Computed values

HISS+SOC run on MgPb2Se3 [P-3m1] finished: calculated min. direct gap = 0.713 eV
DFT-PBEsol run on Fr2NaScBr2Cl4 [I4/mmm], on the lattice of Fr2AgScBr2Cl4 finished: calculated min. direct gap = 3.590 eV
DFT-HSE06 run on RbBeCl3 [Cmc21], +1.6% uniaxial strain along [001] finished: calculated min. direct gap = 6.790 eV
GW (G0W0@r2SCAN) run on rhombohedral CdZn₄S₃Te₂ [R3m, No. 160] finished: calculated min. direct gap = 1.481 eV
evGW0@r2SCAN run on rhombohedral SrI₂ [R3̄m, No. 166] finished: calculated min. direct gap = 6.119 eV
DFT-HSE06 run on Cd3Zn3S2Se4 [P3m1] finished: calculated min. direct gap = 1.752 eV
DFT-HSE06 run on monoclinic Sr₂AgCuO₄ [C2/m, No. 12] finished: calculated min. direct gap = 1.685 eV
DFT (LDA) run on trigonal ZrSnPtS₆ [P3m1, No. 156], +1.5% shear strain between [1-100] and [0001] finished: calculated min. direct gap = 1.121 eV
DFT-HSE06 run on tetragonal InGa₂AlSb₄ [I4̄, No. 82], +2% uniaxial strain along [110] finished: calculated min. direct gap = 0.847 eV, strain energy Es = 2.994 meV/atom, uniaxial stress (tension positive) = 1.562 GPa
DFT-r2SCAN run on monoclinic Na₂Li₂TiO₄ [C2/m, No. 12] finished: calculated min. direct gap = 3.016 eV
DD-r2SCANH run on Sr2SnO4 [P21/m], on the lattice of Sr2GeO4 finished: calculated min. direct gap = 5.941 eV [experiment: unstrained Sr2SnO4 (Cmce): optical gap = 4.6 eV (roughly, at an unstated temperature, by optical absorption)]
evGW0@r2SCAN run on cubic Rb₂NaInCl₆ [Fm3̄m, No. 225] finished: calculated min. direct gap = 6.520 eV, median energy of optical transitions = 13.19 eV
PBE0 run on orthorhombic GaAl₃AsSb₃ [Amm2, No. 38] finished: calculated min. direct gap = 1.162 eV
DFT-HSE06 run on hexagonal ordered Si₀.₅Sn₀.₅ [P6₃mc, No. 186] finished: calculated min. direct gap = 0.935 eV
PBEsol+D3 run on rhombohedral CdIn₂SiO₆ [R3̄, No. 148] finished: calculated min. direct gap = 1.316 eV
CAM-B3LYP run on Pb3SSe2 [C2/c] finished: calculated min. direct gap = 3.284 eV
DFT-HSE06 run on CuAlSn2O6 [R3], at 4 GPa (remark: doubtful) finished: calculated min. direct gap = 1.210 eV
r2SCAN+D3(BJ)-ATM run on monoclinic Sr₂GeO₄ [P2₁/m, No. 11], at 4 GPa finished: calculated min. direct gap = 4.707 eV
DFT-HSE06 run on orthorhombic Al₂O₃ [Cmc2₁, No. 36], +3% biaxial strain in the (001) plane finished: calculated min. direct gap = 5.741 eV [experiment: unstrained Al2O3 (α, R-3c): band gap = 8.8 eV (300 K)]
DFT-HSE06 run on trigonal In₃GaAl₂N₆ [P3m1, No. 156] finished: calculated min. direct gap = 1.618 eV
HSEsol+SOC run on scheelite-type HfSiO₄ finished: calculated min. direct gap = 6.780 eV
DFT-r2SCAN run on tetragonal KLiCdTe₂ [I4̄m2, No. 119] finished: calculated min. direct gap = 1.908 eV
rVV10 run on hexagonal NiO₂ [P6₃mc, No. 186] (remark: doubtful: it relaxed to a cell whose proportions differ from the given one's by over 8%) finished: calculated min. direct gap = 0.970 eV
HISS run on Mg2CdZn2Te5 [R3m] finished: calculated min. direct gap = 2.490 eV